Simulation summary

Calculations on Sc2YN3 (space group Immm) with MACE-MPA-0 (machine-learned potential) yield a minimum optical phonon frequency ω_min at the Γ point (imaginary modes negative) of 178.1 1/cm.
Calculations on In3P2As (space group P3m1) (+1% biaxial strain in the (0001) plane) with LDA yield an elastic strain energy of 1.972 meV per atom and a mean in-plane stress σ∥ (positive = tensile) of 1.381 GPa.
Calculations on Sc2InGaSe6 (space group R3) ((0001) in-plane biaxial strain of -1%) with PBE (remark: doubtful: the gap is so narrow that the bands may be inverted) yield a mh* (harmonic average over directions) of 0.480 m_e.
Calculations on WNbCSi (space group R3m) with SevenNet-l3i5 (machine-learned potential) yield an elastic stiffness c44 of 86.20 GPa, a Voigt-Reuss-Hill Poisson ratio ν_VRH of 0.343, an isotropic aggregate VP of 5.314 km s⁻¹, a shear sound speed (polycrystalline) of 2.597 km s⁻¹ and a Debye temperature from elastic constants of 363.4 K.
Calculations on WMoS4 (space group Pm) (-1.2% biaxial strain in the (001) plane) with PBE+D3(BJ) yield a mean density of states in a window of roughly ±0.4 eV centred on EF of 0.299 states/eV per atom, an elastic strain energy of 3.798 meV per atom and a mean in-plane stress σ∥ (positive = tensile) of -2.876 GPa.
Calculations on Al2NP (space group P3m1) with PBE yield a K0 of 111 GPa.
With PBEsol, we obtain for alpha-quartz silica (space group P3_121) (-2% axial strain in the [0001] direction) an elastic strain energy of 1.737 meV per atom and a uniaxial normal stress (compression negative) of -1.851 GPa.
With PBEsol, we obtain for gamma-copper(I) bromide (space group F-43m) ((111) in-plane biaxial strain of +1%) a mh* (harmonic average over directions) of 0.360 m_e, an elastic strain energy of 0.698 meV per atom and a mean in-plane stress σ∥ (positive = tensile) of 0.761 GPa. In the lab, unstrained CuBr (F-43m) shows a hole mass of 1.4 m_e (weighted average).
Calculations on In2GaPSb2 (space group Imm2) with r2SCAN+rVV10 yield a computed VBM–CBM gap of 0.00 eV.
With PBEsol, we obtain for Al3As2Sb (space group Imm2) (+2% axial strain in the [010] direction) a computed minimum direct band gap of 0.919 eV.
With LDA, we obtain for titanium disulfide (space group P-3m1) (+2.4% axial strain in the [1-100] direction) (remark: without LO-TO splitting) an ω_max(Γ) of 386 1/cm.
Calculations on AgCdSb3 (space group I4mm) with PBEsol (remark: doubtful) yield a mean density of states in a window of roughly ±0.2 eV centred on EF of 0.470 states/eV per atom.
Calculations on Ni2MnIn (space group P42/mmc) with SevenNet-0 (machine-learned potential) yield a formation enthalpy of -0.07 eV/atom. Measurements on Ni2MnIn (Fm-3m) find a formation enthalpy of -98 kJ/mol (give or take 0.021, by direct reaction calorimetry).
Calculations on Hf4ZrW3C8 (space group Cm) (+1.2% biaxial strain in the (001) plane) with PBE yield a mean density of states in a window of roughly ±0.4 eV centred on EF of 0.262 states/eV per atom.
With PBE, we obtain for RhPtAl2 (space group P4/mmm) a minimum optical phonon frequency ω_min at the Γ point (imaginary modes negative) of 95.65 1/cm.
Calculations on LuYO2F2 (space group R3m) with SevenNet-0 (machine-learned potential) yield a V/N of 13.0 A^3/atom.
With PBE+U, we obtain for MgMn4O5 (space group P3m1) a maximum site-projected spin moment of 4.580 μB.
Calculations on ZrTiSi2 (space group Pmn2_1) ((010) in-plane biaxial strain of +1.6%) with PET-OMat-S (machine-learned potential) yield a V/N of 16.7 A^3/atom.
With PET-OMAD-S+D3(BJ) (machine-learned potential), we obtain for AuAlBr4 (space group Cmmm) a minimum optical phonon frequency ω_min at the Γ point (imaginary modes negative) of -33.64 1/cm.
Calculations on CdZnSSe (space group P3m1) with GW (G₀W₀@PBE) yield a computed VBM–CBM gap of 1.38 eV. In experiments on Cd0.5Zn0.5S0.5Se0.5 (wurtzite, P63mc), the band gap is 2.43 eV (film, 300 K, optical transmission).
With SCAN, we obtain for Ga3AlSb4 (space group R3m) (remark: doubtful: it includes the strain energy of another functional's geometry) a formation enthalpy of -0.17 eV/atom.
Calculations on MgZrH6 (space group R-3m) with PET-OMAD-S (machine-learned potential) yield an elastic stiffness c44 of 50.25 GPa, a Voigt-Reuss-Hill Poisson ratio ν_VRH of 0.244, an isotropic aggregate VP of 6.815 km s⁻¹, a shear sound speed (polycrystalline) of 3.966 km s⁻¹ and a Debye temperature from elastic constants of 693.0 K.
With HSE06, we obtain for Sc2GaAlN4 (space group P4/mmm) a computed VBM–CBM gap of 1.51 eV.
With SevenNet-l3i5 (machine-learned potential), we obtain for strontium aluminum niobate (space group P4/mmm) a K0 of 162 GPa.